Computed values

[B3LYP] trigonal Cs2MnNiI6 [P-3m1], -3.6% uniaxial strain along [1-100]: net moment = 0.30 μB per atom
[r2SCAN] tetragonal CuNiVF6 [P42nm]: net moment = 0.52 μB per atom
[r2SCAN] Sr3Cr2Ge4O14 [P1]: net moment = 0.26 μB per atom
[PBE] monoclinic Fe2Pt2PdNi [Cm], +1.2% uniaxial strain along [100]: net moment = 1.27 μB per atom
[PBEsol] AgMn4O8 [R-3m], +2.4% uniaxial strain along [11-20]: net moment = 0.85 μB per atom
[LDA] rhombohedral nickel phosphorus triselenide [R3], +1.5% biaxial strain in the (0001) plane: net moment = 0.00 μB per atom
[PBE] thortveitite-type manganese pyrophosphate, -1% biaxial strain in the (100) plane: net moment = 0.91 μB per atom
[PBEsol] cubic Mn2CoSb [F-43m]: net moment = 1.00 μB per atom [experimental value: saturation moment per atom 0.98 μB (polycrystal, 5 K, SQUID)]
[r2SCAN] tetragonal MnFeSe2 [P-4m2], -1.2% biaxial strain in the (001) plane: net moment = 0.98 μB per atom
[r2SCAN] hexagonal CuIn2GeO6 [P-6m2], +2.4% biaxial strain in the (0001) plane, other dimensions held: net moment = 0.12 μB per atom
[PBEsol] rhombohedral Fe2Co3Mn3 [R-3m]: net moment = 1.83 μB per atom
[optB88-vdW] hexagonal Fe2OS [P-6m2], at 10 GPa: net moment = 0.68 μB per atom
[PBEsol+SOC] cubic VTiO3 [Pm-3m], at 4 GPa: net moment = 0.60 μB per atom
[PBE] orthorhombic manganese(III) phosphate [Cmcm]: net moment = 0.67 μB per atom
[PBE] cubic PtFeNi6 [Fm-3m]: net moment = 0.87 μB per atom
[LDA+U] rhombohedral lithium iron phosphate [R-3], +1.5% biaxial strain in the (0001) plane (remark: not the ground state): net moment = 0.00 μB per atom [experimental value: unstrained LiFePO4 (orthorhombic olivine, Pnma): saturation moment per atom 0.6286 μB (single crystal, in a saturating field, 5 K, pulsed-field magnetization)]